Mg$_{7}$S$_{5}$Se$_{2}$ (I$\bar{4}$m2, #119) by DFT-PBEsol → volume 23.5 Å³/atom
PtSiW (Pnma, #62) by PET-OMat-S (machine-learned potential) → volume 14.8 Å³/atom
WAl5 (P6322) by CHGNet 0.3.0 (machine-learned potential) → volume 15.6 Å³/atom
MgO$_{8}$Ta$_{2}$Zr (Cm, #8) by SevenNet-0+D3(BJ) (machine-learned potential) → volume 12.7 Å³/atom
AsBi$_{5}$Se$_{3}$Te$_{3}$ (P3m1, #156), +3% biaxial strain parallel to (0001) by SevenNet-0+D3(BJ) (machine-learned potential) → volume 30.6 Å³/atom
BrN$_{2}$PTa$_{2}$ (Pc, #7) by rev-vdW-DF2 → volume 19.0 Å³/atom
Li2BiVO6 (P4/m), at 6 GPa by optB88-vdW → volume 11.3 Å³/atom
CdMgSe$_{3}$Zn (P3m1, #156) by DFT (r2SCAN) → volume 25.9 Å³/atom
GeSn (P6$_{3}$mc, #186) by DFT-PBE → volume 29.8 Å³/atom
Al$_{2}$InN$_{3}$ (Cm, #8), +3% biaxial strain parallel to (010) by SevenNet-l3i5 (machine-learned potential) → volume 12.8 Å³/atom
rock-salt CdS (Fm-3m) by SevenNet-l3i5+D3(BJ) (machine-learned potential) → volume 20.0 Å³/atom; vs measured: CdS (F-43m): volume 24.81 Å³/atom (diffraction)
LaLi$_{3}$Mn$_{2}$ (P6/mmm, #191), uniaxial strain ε = +1.2% along [1$\bar{1}$00] by DFT-PBEsol → volume 18.9 Å³/atom
Cd$_{3}$Zr (Pm$\bar{3}$m, #221) by DFT-PBEsol → volume 20.5 Å³/atom; vs measured: Cd3Zr (P4/mmm): volume 20.99 Å³/atom (diffraction)
TbCrSe3 (Pnma) by DFT-PBE → volume 21.5 Å³/atom
MoNbReS$_{8}$W (Pmm2, #25), -1% biaxial strain parallel to (010) by DFT (LDA) → volume 16.5 Å³/atom
MgO$_{2}$Sn (Pmm2, #25), ordered Pmm2 structure with 67% unlike-atom pairs by MACE-MPA-0+D3(BJ) (machine-learned potential) (remark: doubtful: it relaxed to a cell whose proportions differ from the given one's by over 8%) → volume 16.1 Å³/atom
rhombohedral S$_{2}$W by DFT (LDA) → volume 16.9 Å³/atom; vs measured: volume 17.74 Å³/atom (diffraction)
Sr3ReH7 (P63/mmc), +3% uniaxial strain along [0001] by DFT-PBEsol → volume 15.2 Å³/atom
C$_{2}$HfNb (P4/mmm, #123) by DFT-PBE → volume 11.9 Å³/atom
K4SnS4 (P-43m) by DFT-PBE → volume 31.6 Å³/atom
Zr2Ta5C7 (C2/m), -1.6% uniaxial strain along [001] by DFT-PBEsol → volume 11.3 Å³/atom
Hg2SnS3 (P-3m1) by DFT (r2SCAN) → volume 21.9 Å³/atom
MoWO5 (I4mm), at 20 GPa by rev-vdW-DF2 → volume 13.5 Å³/atom
Ag3SbO4 (P-43n) by DFT-PBE → volume 16.0 Å³/atom